According to r²SCAN, parawollastonite (monocalcium silicate) (space group No. 14) has a theoretical VBM–CBM gap of 5.61 eV.
At the r²SCAN level, Ir3Sb2Te9 (space group No. 63) shows a magnetic moment of 0.00 μB per atom.
According to r²SCAN, Y2PdSe (space group Cmcm) has a crystal density of 6.45 g/cc, an energy relative to competing phases of 15 meV/atom, a cohesion energy of 5.18 eV/atom and a Fermi-level density of states of 0.60 per eV per atom.
At the a learned potential, on a structure that the potential relaxed and DFT didn't level, OsC2O2IBr (space group No. 9) shows a MLIP-relaxed volume (no DFT relaxation) of 20.34 Å³ per atom, a ΔEf with both energy and relaxation from an ML potential instead of DFT of -0.613 eV/atom and an energy relative to competing phases from a machine-learning potential, on a geometry optimized with the potential but not with DFT of 59 meV/atom.
At the HSE06 level, Te20O41 (space group No. 1) shows a theoretical SOC-corrected band gap of 3.68 eV.
According to HSE06, palladium dichloride (space group No. 58) has a theoretical VBM–CBM gap of 2.71 eV.
According to r²SCAN, Y2AgSi3 (space group P6/mmm) has a magnetic moment of 0.00 μB per atom.
According to RPBE, the (103) Tc2Fe surface (space group No. 139) has a N adsorption energy (RPBE) of -1.35 eV.
According to r²SCAN, CsTa26Nb4S4 (space group No. 139) has a formation energy of -0.30 eV/atom.
According to r²SCAN, full-Heusler Co2TiGe has a formation energy of -0.51 eV/atom. Experiment gives it a formation enthalpy of -237.2 kJ/mol (powder, 298 K, high-temperature direct synthesis calorimetry).
According to r²SCAN, N_i in Eu2Si (space group No. 62) (remark: in a cell of 12 atoms) has an Eb of one added N atom of 2.23 eV and a change in cell volume induced by one extra nitrogen atom of -5.0 Å³.
According to r²SCAN, AlNbReO6 (space group No. 65) has a crystal density of 7.06 g/cc, an energy relative to competing phases of 69 meV/atom and a cohesion energy of 6.39 eV/atom.